Simulation summary

Q: What does HSE06 give for GaCsS2-mC16?
A: The theoretical widest band gap in the vicinity of the Fermi level is 4.368 eV and the theoretical electronic gap between occupied and empty levels is 4.368 eV.

Task: estimate the PW91 result for neutral V_Mg in thortveitite-type Mg2P2O7 (supercell size: 33 atoms).
Answer: theoretical widest band gap in the vicinity of the Fermi level 5.719 eV and theoretical electronic gap between occupied and empty levels 0.000 eV

Task: estimate the r²SCAN0 result for GaIn3As4 (space group P-43m, cubic).
Answer: theoretical widest band gap in the vicinity of the Fermi level 0.719 eV and theoretical electronic gap between occupied and empty levels 0.719 eV
As measured, In0.75Ga0.25As (alloy, F-43m) has a band gap of 0.57 eV (12 K, band-to-band photoluminescence peak).

Q: What does r2SCAN give for SnMg2GeO6 (space group R3, rhombohedral)?
A: The theoretical widest band gap in the vicinity of the Fermi level is 3.213 eV and the theoretical electronic gap between occupied and empty levels is 3.213 eV.